According to rVV10, C₆H₁₆ClN in P31c, #159 (under an applied pressure of 0.5 GPa) has a volume of 8.0 Å³ per atom. Experimentally, C6H16ClN (P31c) at ambient pressure has a volume of 8.60 Å³/atom (120 K, diffraction).
According to PBEsol, MnFe₁₁Pt₂Pd₂ in Amm2, #38 ((100)-plane biaxial strain: -2.4%) has a cell length a of 3.928 angstrom, a unit-cell edge length b of 14.56 angstrom, a unit-cell parameter c of 6.861 angstrom, a theoretical density of 10.77 g/cm3, an average nearest-neighbour interatomic distance of 2.480 angstrom and a minimum first-shell coordination distance d_min of Pd of 2.490 angstrom.
At the r2SCAN level, Ag₂HgSiSTe₃ in Cm, #8 shows an E_f of -0.20 eV per atom.
According to PET-OMat-S (machine-learned potential), Mn4Co2SnSi in P-4m2 has an elastic stiffness c44 of 125.4 GPa, a Hill-averaged Poisson ratio of 0.309, an isotropic aggregate VP of 6.128 km/s, a polycrystalline shear wave velocity of 3.224 km/s and a Debye temperature from elastic constants of 465.2 K.